* tetragonal Al2AsSb in P-4m2, no. 115, under uniaxial strain of +2.4% in the [001] direction: PET-OMat-S (machine-learned potential) average volume per atom 27.0 Å^3/atom
* monoclinic zirconium oxide in P21/c, no. 14, at 3 GPa: PET-OMAD-S (machine-learned potential) average volume per atom 11.3 Å^3/atom [measured: ZrO2 (P21/c) at ambient pressure: volume = 11.70 Å³/atom (diffraction)]
* rocksalt strontium monoselenide in Fm-3m, no. 225: GGA-PBEsol average volume per atom 29.9 Å^3/atom [measured: volume = 30.23 Å³/atom (diffraction)]
* hexagonal titanium monoaluminide in P-6m2, no. 187, periodic 1/1 multilayer: GGA-PBEsol average volume per atom 16.2 Å^3/atom
* Al in Fm-3m: LAK average volume per atom 15.8 Å^3/atom [measured: volume = 16.41 Å³/atom (diffraction)]
* tetragonal B3N2As in I-4m2, no. 119, under uniaxial strain of -2% in the [100] direction: GFN1-xTB (tight binding) average volume per atom 8.1 Å^3/atom
* hexagonal LaAuGe in P63mc, no. 186, (0001) biaxial strain, ε = -1.5%: GGA-PBE average volume per atom 24.0 Å^3/atom [measured: unstrained LaAuGe (P63mc): volume = 23.45 Å³/atom (diffraction)]
* cubic zirconium monocarbide: GGA-PBEsol average volume per atom 12.7 Å^3/atom [measured: volume = 12.98 Å³/atom (298 K, diffraction)]
* K2PtBr4 in P4/mmm, -1% biaxial strain in the (001) plane: LAK average volume per atom 33.1 Å^3/atom
* rock-salt PbTe in Fm-3m: GGA-PBE average volume per atom 35.2 Å^3/atom [measured: volume = 33.73 Å³/atom (diffraction)]
* cubic CsO4Cl: GGA-PBEsol average volume per atom 20.2 Å^3/atom [measured: volume = 21.01 Å³/atom (diffraction)]
* Ruddlesden-Popper distrontium titanate, under uniaxial strain of -0.5% in the [001] direction: GGA-PBEsol average volume per atom 13.4 Å^3/atom [measured: unstrained Sr2TiO4 (I4/mmm): volume = 13.58 Å³/atom (diffraction)]
* SnO2 in Cc: MACE-MPA-0 (machine-learned potential) average volume per atom 23.1 Å^3/atom [measured: SnO2 (P42/mnm): volume = 11.92 Å³/atom (diffraction)]
* B2 TiRu: GGA-PBEsol average volume per atom 14.1 Å^3/atom [measured: volume = 14.47 Å³/atom (diffraction)]
* ε-tantalum mononitride in P-62m, no. 189: MACE-MPA-0 (machine-learned potential) average volume per atom 11.2 Å^3/atom [measured: volume = 11.34 Å³/atom (diffraction)]
* HfMoN in P3m1: GGA-PBE average volume per atom 13.9 Å^3/atom
* L12 Pt3Sn in Pm-3m, no. 221, at 8 GPa: GGA-PBEsol average volume per atom 15.6 Å^3/atom [measured: Pt3Sn (Pm-3m) at ambient pressure: volume = 16.00 Å³/atom (diffraction)]
* cubic gallium(III) arsenide, (111) biaxial strain, ε = -4.5%: r2SCAN+rVV10 average volume per atom 21.0 Å^3/atom [measured: unstrained GaAs (F-43m): volume = 22.59 Å³/atom (diffraction)]
* B1 barium sulphide, (111) biaxial strain, ε = -1.5%: PET-OMat-S+D3(BJ) (machine-learned potential) average volume per atom 32.1 Å^3/atom [measured: unstrained BaS (Fm-3m): volume = 32.58 Å³/atom (diffraction)]
* orthorhombic LiC in Immm, no. 71, at 8 GPa: PBE+D3 average volume per atom 10.0 Å^3/atom [measured: LiC (Immm) at ambient pressure: volume = 11.99 Å³/atom (diffraction)]
* tetragonal Cs2ClF in P4/mmm, no. 123: PET-OMAD-S (machine-learned potential) average volume per atom 34.9 Å^3/atom
* tetragonal MgHgS2 in P-4m2, no. 115, (001) biaxial strain, ε = +2%: GGA-PBEsol average volume per atom 24.1 Å^3/atom
* RuO2 in P42/mnm, -1.5% biaxial strain in the (001) plane: PET-MAD-S 1.6 (machine-learned potential) average volume per atom 10.2 Å^3/atom [measured: unstrained RuO2 (P42/mnm): volume = 10.45 Å³/atom (diffraction)]
* rocksalt strontium sulphide: LDA average volume per atom 25.7 Å^3/atom [measured: volume = 27.26 Å³/atom (diffraction)]